Simulation summary

Calculations on tetragonal BaCo<sub>2</sub>Si<sub>2</sub> (space group I4/mmm) with DFT-r2SCAN yield an a of 3.900 Å, a cell length c of 12.28 Å, a mass density of 5.536 g/cc, a nearest-neighbor distance averaged over all atoms of 2.462 Å and a minimum atomic pair distance r<sub>min</sub> of 2.227 Å.
With DFT-r2SCAN, we obtain for Ti5Mo3 (space group Pmm2) an a of 3.178 Å, a b-axis lattice constant of 6.359 Å, a cell length c of 6.473 Å, a mass density of 6.692 g/cc, a nearest-neighbor distance averaged over all atoms of 2.697 Å and a Mo–neighbour distance averaged over the 8 closest atoms of 2.705 Å.
Calculations on Zn replacing Co (Zn<sub>Co</sub>) in cubic NbRhCo<sub>4</sub> (space group F-43m) (1 in every 16 substituted) with DFT-r2SCAN yield an a of 6.686 Å, a ⟨d⟩ from the doped site to its 6 NNs of 2.401 Å and a volumetric strain based on volume per atom of 0.580 %.
Calculations on P replacing N (P<sub>N</sub>) in tetragonal FeCo<sub>2</sub>InN (space group P4/mmm) (1 in every 6 substituted) with DFT-PBEsol yield an a of 3.851 Å, a cell length c of 3.853 Å, a ⟨d⟩ from the doped site to its 6 NNs of 2.096 Å and a volumetric strain based on volume per atom of 4.115 %.
With DFT-PBEsol, we obtain for Ge substituting for Al in Mn2AlB2 MAB phase (space group Cmmm) (1 in 5) an a of 2.881 Å, a b-axis lattice constant of 11.01 Å, a cell length c of 2.784 Å, a ⟨d⟩ from the doped site to its 2 NNs of 2.316 Å and a volumetric strain based on volume per atom of 0.019 %.
Calculations on AgCu4Zn5 (space group P4/mmm) with DFT-r2SCAN yield an a of 2.864 Å, a cell length c of 15.91 Å, a mass density of 8.765 g/cc, a nearest-neighbor distance averaged over all atoms of 2.554 Å and a minimum atomic pair distance r<sub>min</sub> of 2.529 Å.
Calculations on orthorhombic BaHOBr (space group Pnma) with DFT-HSE06 yield an a of 7.605 Å, a b-axis lattice constant of 4.384 Å and a cell length c of 10.77 Å. As measured, BaHOBr (Pnma) has a = 7.596, b = 4.388, c = 10.302 Å (295 K, neutron powder diffraction, on the paper's own axes).
With DFT-r2SCAN, we obtain for Pb replacing Ga (Pb<sub>Ga</sub>) (next to 4 N) in monoclinic Ga<sub>3</sub>Al<sub>2</sub>N<sub>4</sub>P (space group Cm) (1 in every 9 substituted) an a of 5.721 Å, a b-axis lattice constant of 3.304 Å, a cell length c of 13.83 Å, a ⟨d⟩ from the doped site to its 4 NNs of 2.382 Å and a volumetric strain based on volume per atom of 3.511 %.
With DFT-r2SCAN, we obtain for rhombohedral Sc<sub>4</sub>Ru<sub>2</sub>ZnGa (space group R-3m) an a of 4.606 Å, a cell length c of 22.58 Å, a mass density of 6.208 g/cc, a nearest-neighbor distance averaged over all atoms of 2.809 Å and a minimum atomic pair distance r<sub>min</sub> of 2.798 Å.
With DFT-HSE06, we obtain for Se substituting for Si in chalcopyrite ZnSiP2 (space group I-42d) (1 in 8) an a of 5.425 Å, a cell length c of 10.59 Å, a ⟨d⟩ from the doped site to its 4 NNs of 2.491 Å and a volumetric strain based on volume per atom of 2.027 %.
With DFT-r2SCAN, we obtain for Ga replacing Mg (Ga<sub>Mg</sub>) in antifluorite dimagnesium germanide (space group Fm-3m) (1 in every 32 substituted) an a of 6.359 Å, a ⟨d⟩ from the doped site to its 4 NNs of 2.709 Å and a volumetric strain based on volume per atom of -0.355 %.
With DFT-r2SCAN, we obtain for monoclinic Y<sub>4</sub>C<sub>2</sub>Te (space group P2<sub>1</sub>/m) an a of 3.819 Å, a b-axis lattice constant of 12.80 Å and a cell length c of 6.482 Å.
Calculations on N replacing O (N<sub>O</sub>) in trigonal strontium zincate (space group P3<sub>1</sub>21) (1 in every 18 substituted) with DFT-r2SCAN yield an a of 5.680 Å, a cell length c of 6.510 Å, a ⟨d⟩ from the doped site to its 2 NNs of 1.947 Å and a volumetric strain based on volume per atom of 0.363 %.
With DFT-PBEsol, we obtain for S replacing O (S<sub>O</sub>) (next to 2 Ta) in trigonal NaBa<sub>3</sub>Ta<sub>2</sub>O<sub>9</sub> (space group P-3m1) (1 in every 18 substituted) an a of 5.900 Å, a cell length c of 7.462 Å, a ⟨d⟩ from the doped site to its 2 NNs of 2.568 Å and a volumetric strain based on volume per atom of 4.779 %.
Calculations on Ni replacing Pt (Ni<sub>Pt</sub>) in cubic IrPtGe (space group F-43m) (1 in every 8 substituted) with DFT-r2SCAN yield an a of 5.749 Å, a ⟨d⟩ from the doped site to its 4 NNs of 2.437 Å and a volumetric strain based on volume per atom of -1.030 %.
Calculations on P replacing O (P<sub>O</sub>) (site 1 of 2) in rhombohedral La<sub>3</sub>YO<sub>6</sub> (space group R-3) (1 in every 24 substituted) with DFT-HSE06 yield an a of 10.20 Å, a cell length c of 11.85 Å, a ⟨d⟩ from the doped site to its 4 NNs of 2.793 Å and a volumetric strain based on volume per atom of 2.173 %.